InZnI3 (space group C2/m) | AK13 | calculated Eg^dir 3.557 eV
Pb₂CaB₆O₁₂ (space group R-3) | GLLB-SC (remark: doubtful) | electron band mass 2.61 m₀
ZrTiSe2Te2 (space group P3m1), at 1.5 GPa | TM | near-Fermi-level density of states (DOS, window half-width ≈ 0.2 eV) 0.320 states/eV per atom
rhombohedral BiAlO₃ (space group R3c) | PBEsol | volumetric mass density 8.573 g/cm3 | ⟨dNN⟩ 1.974 Å | lattice constant a 5.363 Å | lattice constant c 13.25 Å | average nearest-neighbor distance at the 6-coordinate Al site 1.923 Å; vs experimental value: density = 8.201 g/cm³ (perovskite, from unit-cell volume), a = 5.375, c = 13.391 Å (powder)
Sr₄Li₃AgTe₄F₄ (space group I-42m), -2% uniaxial strain along [110] | PBEsol (remark: doubtful) | harmonic mean of the directional hole effective masses 0.508 m₀
Pt₃Al (space group Pm-3m) | r2SCAN | near-Fermi-level density of states (DOS, window half-width ≈ 0.2 eV) 0.652 states/eV per atom | mean Fermi velocity ⟨vF⟩ 3.997 10⁵ m/s
Pb₄STe₃ (space group R-3m), +3% biaxial strain in the (0001) plane, other dimensions held | PBEsol (remark: doubtful) | harmonic mean of the directional hole effective masses 0.135 m₀
full-Heusler ZrCo2Ga (space group Fm-3m), +2% biaxial strain in the (001) plane | PBEsol | near-Fermi-level density of states (DOS, window half-width ≈ 0.2 eV) 0.526 states/eV per atom | mean Fermi velocity ⟨vF⟩ 2.762 10⁵ m/s | spin polarization ratio near the Fermi energy 54.17 % | largest atomic spin magnetic moment 0.557 μB | magnetocrystalline anisotropy energy (positive for an easy axis) -0.003 meV atom⁻¹ | magnetocrystalline anisotropy energy per unit volume (positive values favor an easy axis) -0.030 MJ/m³
HfGeTe₄ (space group Cmc2₁), at 1.5 GPa | vdW-DF3-opt2 (remark: doubtful: the gap is so narrow that the bands may be crossed or inverted) | calculated band-gap energy 0.11 eV; vs experimental value: HfGeTe4 (Cmc21) at ambient pressure: band gap = 0.6 eV (UV-vis-NIR absorption)
La₂AgAuO₄ (space group P-1), +1% uniaxial strain along [010] | SCAN | electron band mass 0.61 m₀
GeSbSe (space group C2/m) | LDA | average volume per atom 26.7 Å3/atom
Hf2CoAl3 (space group P63/mmc) | MACE-MPA-0 (machine-learned potential) | bulk elastic modulus 132 GPa
Sc₄Ru₃Pd (space group I4₁/amd) | r2SCAN | E_f -0.72 eV atom⁻¹
Pt5S8Se2 (space group P-3m1), at 0.5 GPa | TPSSh | calculated band-gap energy 0.89 eV
indium phosphide (space group Pm-3m) | HSE06 (remark: doubtful: it includes the strain energy of another functional's geometry) | E_f 0.44 eV atom⁻¹; vs experimental value: InP (F-43m): formation enthalpy = -88.7 kJ/mol (298 K)
CaScPb₆ (space group P4/mmm) | TPSS (remark: doubtful: it includes the strain energy of another functional's geometry) | E_f -0.25 eV atom⁻¹
ruthenium tetroxide (space group C2/c), +1% biaxial strain in the (001) plane | PET-MAD-S 1.6+D3(BJ) (machine-learned potential) | ΔE vs. the undeformed cell 0.240 meV atom⁻¹ | average in-plane stress (tensile positive) 0.247 GPa
SrPtMnGe2 (space group I-4m2) | PBEsol | volumetric mass density 8.454 g/cm3 | ⟨dNN⟩ 2.648 Å | lattice constant a 4.229 Å | lattice constant c 10.61 Å | average nearest-neighbor distance at the 4-coordinate Pt site 2.492 Å
Zr₅Cr (space group Cmmm) | r2SCAN | near-Fermi-level density of states (DOS, window half-width ≈ 0.2 eV) 1.178 states/eV per atom | spin polarization ratio near the Fermi energy -12.96 % | largest atomic spin magnetic moment 3.369 μB
Zr₅VC₆ (space group C2/m), -2.25% biaxial strain in the (001) plane | PET-OMat-S (machine-learned potential) | ΔE vs. the undeformed cell 18.76 meV atom⁻¹ | average in-plane stress (tensile positive) -11.26 GPa
Nb₁₀FeCo (space group I4/mmm) | PBEsol+DMFT | highest long-lived on-site d-electron moment in the paramagnetic (PM) phase 0.583 μB | maximum instantaneous local moment of a d shell 1.932 μB | mass enhancement m*/m 1.258
KMnF₂Cl₂ (space group P4/mmm) | r2SCAN | average volume per atom 20.1 Å3/atom
Cd3Be5S4Se4 (space group P3m1) | HSE06 | calculated Eg^dir 1.700 eV | harmonic mean of the directional hole effective masses 0.435 m₀
zircon-type LuVO4 (space group I41/amd), +3% biaxial strain in the (001) plane, other dimensions held | PBEsol | harmonic mean of the directional hole effective masses 4.778 m₀ | ΔE vs. the undeformed cell 19.20 meV atom⁻¹ | average in-plane stress (tensile positive) 7.762 GPa
FeGe₄S₂Te₃ (space group Cm) | PBEsol | E_f -0.07 eV atom⁻¹
HfNb₃C₂P₂ (space group P3m1) | PBEsol | average volume per atom 13.6 Å3/atom
In₃AlSb₂As₂ (space group P3m1) | r2SCAN | bulk elastic modulus 52 GPa
Ba2CaWO6 (space group C2/m) | r2SCAN | E_f -3.10 eV atom⁻¹
Cu₄In₃Bi (space group Pmm2) | r2SCAN | calculated band-gap energy 0.00 eV
NbCo2 (space group P63/mmc), +1.6% biaxial strain in the (0001) plane | PBEsol+DMFT | highest long-lived on-site d-electron moment in the paramagnetic (PM) phase 0.388 μB | maximum instantaneous local moment of a d shell 1.757 μB | mass enhancement m*/m 1.457
SrLaPt₂P₂ (space group P-3m1), +2% biaxial strain in the (0001) plane | r2SCAN | average volume per atom 22.2 Å3/atom
GaSe₂ (space group P1), +2.4% uniaxial strain along [100] | HSE06 | first-shell Se bond distance (max.) 2.518 Å